According to PBE, B1 LiH has a calculated energy gap of 3.0 eV. At the PBE level, MoGeSi (space group No. 107) shows a calculated energy gap of 0.0 eV. According to HSE06, fluorite-type BaF2 has a calculated energy gap of 8.8 eV. Experimentally, it has a band gap of 10.5 eV. At the PW91 level, VW (space group No. 221) shows a calculated energy gap of 0.0 eV. According to HSE06@PBE, perovskite KZnF3 (space group No. 221) has a calculated energy gap of 6.3 eV. At the vdW-DF-cx level, gamma TiAl (at 8 GPa) shows a calculated energy gap of 0.0 eV. Measurements on TiAl (phase not stated) at ambient pressure find a band gap of 0 eV (metallic, no gap). According to GW (G0W0@PBE), cooperite (PtS) has a calculated energy gap of 1.1 eV. In the lab, it shows an optical gap of 0.8 eV (300 K, direct). At the r²SCAN level, GaBP2 (space group No. 156) (-2% biaxial strain in the (0001) plane) shows a calculated energy gap of 0.3 eV. According to PBEsol, ScAlAs2 (space group No. 115) has a calculated energy gap of 0.8 eV. At the WC level, KF (space group Fm-3m) (+2% biaxial strain in the (001) plane) shows a calculated energy gap of 6.1 eV. Experimentally, unstrained KF (Fm-3m) has a band gap of 11.0 eV. According to HSE06, wurtzite AlN (+2.4% biaxial strain in the (0001) plane) has a calculated energy gap of 5.0 eV. Experimentally, unstrained AlN (wurtzite, P63mc) has a band gap of 6.2 eV (298 K). According to rSCAN, zinc-blende InP has a calculated energy gap of 1.0 eV. In experiments on InP (F-43m), the band gap is 1.41 eV. According to PBE0@PBE, BN (space group Fmm2) has a calculated energy gap of 5.4 eV. In experiments on BN (hexagonal, P63/mmc), the band gap is 5.9 eV. According to GW (G0W0@PBE), chalcopyrite-type NaPN2 (+4.5% biaxial strain in the (001) plane) has a calculated energy gap of 6.1 eV. According to LDA+SOC, TiWCuAl (space group No. 216) has a calculated energy gap of 0.0 eV. At the WC level, cubic BP shows a calculated energy gap of 1.1 eV. Experimentally, it has a band gap of 2.0 eV (300 K).